DFT results

Crystal	Symmetry	System	Method	Remark	Result	measured
TiSi₃O₈	Cmmm, orthorhombic	-	r2SCAN-L	-	calculated smallest direct gap 1.886 eV	-
NbMnIrNi	Pmmm, orthorhombic	-	LDA	-	density of states within about 0.2 eV of the Fermi level 0.968 states/eV per atom; mean Fermi velocity 3.004 10⁵ m/s; spin polarisation near the Fermi level 0.42 %; largest spin moment on one atom 2.119 μB	-
NaLiRaSnSe4	I-4	+2.4% uniaxial strain along [001]	TASK	-	calculated band gap 2.97 eV	-
PbCd₃Se₃Te	Pmm2, orthorhombic	under biaxial strain of -1.5% in the (010) plane	r2SCAN	-	lattice constant a 4.412 Å; lattice constant b 9.330 Å; lattice constant c 6.344 Å; density 5.781 g/cm³; mean distance to the nearest neighbour 2.706 Å; shortest distance from Se to its first shell of neighbours 2.637 Å	-
K₄AuHCl₂	P2/m, monoclinic	-	mTASK	-	mean electron effective mass 0.78 electron masses	-
CdInAsS	R3m, rhombohedral	under uniaxial strain of +0.75% in the [0001] direction	r2SCAN	-	energy relative to the unstrained cell 0.342 meV/atom; uniaxial stress, positive in tension 0.629 GPa	-
CaHg₂Sb₂	P3̄m1, trigonal	-	PET-OMAD-S (machine-learned potential)	-	formation energy -0.34 eV per atom	-
KNaCdO₂	C2/m, monoclinic	-	HSE06	-	calculated smallest direct gap 2.473 eV	-
Sr₂SnPbSi	Pm, monoclinic	-	r2SCAN	-	mean distance from the Pb site to its 2 nearest neighbours 2.700 Å	-
CaCdF2Cl2	P2/m	-	HSE06+D3(BJ)	doubtful: this method may have relaxed the cell to another structure than the given one	mean electron effective mass 0.46 electron masses	-
Ga₈NP₇	P4̄m2, tetragonal	-	PBEsol	-	lowest optical phonon at the zone centre (negative if imaginary) 90.97 cm⁻¹; mean lattice thermal conductivity at 300 K 56.39 W/(m K); lattice thermal conductivity across the c axis at 300 K 56.21 W/(m K); lattice thermal conductivity along the c axis at 300 K 56.75 W/(m K); mean lattice thermal conductivity at 300 K with a single isotope of each element 59.54 W/(m K)	-
MgTiIrIn	F-43m	-	HSE06	-	calculated smallest direct gap 1.610 eV	-
ZrAgCu₄	F4̄3m, cubic	-	HSE06	-	volume 14.2 Å³ per atom	-
scheelite-type barium tungstate	-	C2/c starting geometry	r2SCAN	-	elastic constant C33 85.33 GPa; elastic constant C44 28.39 GPa; energy relative to the I41/a structure 0.010 meV/atom; Poisson's ratio (Hill average) 0.319; longitudinal speed of sound in a polycrystal 3.946 km/s; transverse speed of sound in a polycrystal 2.033 km/s	-
Cu₂ZnHfS₄	I4̄2m, tetragonal	-	LDA	-	calculated band gap 1.17 eV	-
Hf₂MoSiC₄	P3m1, trigonal	-	PBEsol+DMFT	-	largest lasting moment of a d shell in the paramagnet 0.194 μB; largest instantaneous moment of a d shell 1.731 μB; mass enhancement of the quasiparticles 1.135	-
CaMg₂Se₃	Immm, orthorhombic	-	MS-B86bl	-	mean electron effective mass 0.19 electron masses	-
La₃YBi₄	Cmmm, orthorhombic	-	MACE-MPA-0 (machine-learned potential)	-	lowest optical phonon at the zone centre (negative if imaginary) 48.26 cm⁻¹	-
KPbSeI	R3m, rhombohedral	-	PET-MAD-S 1.6 (machine-learned potential)	-	elastic constant C44 17.48 GPa; Poisson's ratio (Hill average) 0.276; longitudinal speed of sound in a polycrystal 2.791 km/s; transverse speed of sound in a polycrystal 1.552 km/s; elastic Debye temperature 155.5 K	-
SrMg₂H₆	P3̄1m, trigonal	under biaxial strain of -1.5% in the (112̄0) plane	HSE06	-	volume 12.8 Å³ per atom	-
Y4Sn2N	I4/mmm	-	LDA	-	calculated band gap 0.00 eV	-
AgLiHgSiTe₄	I4̄, tetragonal	-	mTASK	doubtful	mean electron effective mass 0.20 electron masses	-
Ga2BP3	P3m1	-0.75% biaxial strain in the (0001) plane	PBEsol	-	energy relative to the unstrained cell 1.365 meV/atom; mean in-plane stress, positive in tension -1.678 GPa	-
fluorite-type cobalt disilicide	Fm3̄m, cubic	-	GAM	-	volume 12.2 Å³ per atom	volume = 12.87 Å³/atom (diffraction)
AlN	R3m	at 5 GPa	PBEsol	-	volume 10.2 Å³ per atom	AlN (P63mc) at ambient pressure: volume = 10.43 Å³/atom (diffraction)
ε-Au₃In	-	under uniaxial strain of -3% in the [001] direction	PBEsol	-	density of states within about 0.2 eV of the Fermi level 0.328 states/eV per atom; uniaxial stress, positive in tension -1.882 GPa	-
RuMo3C2N2	P-3m1	-	r2SCAN	-	density of states within about 0.2 eV of the Fermi level 0.349 states/eV per atom	-
Mo2C	Pnnm	on the lattice of Nb2C	PBEsol	-	density of states within about 0.2 eV of the Fermi level 0.633 states/eV per atom; Drude plasma energy (mean over directions) 5.176 eV; resistivity times mean free path, ρλ (mean over directions) 8.903 10⁻¹⁶ Ω m²	-
W6AlSi	Pm-3	-	PBEsol	-	bulk modulus 282 GPa	-
AlNb₄	C2/m, monoclinic	-	r2SCAN	-	density 7.507 g/cm³; mean distance to the nearest neighbour 2.785 Å; lattice constant a 13.73 Å; lattice constant b 4.648 Å; lattice constant c 2.785 Å; β of the conventional cell 97.13 °	-
Li6OTe2	P-3m1	-	PBEsol	-	mean electron effective mass 0.61 electron masses	-
Zn2Pb2BiAsSb2	P1	-	PBEsol	-	volume 31.4 Å³ per atom	-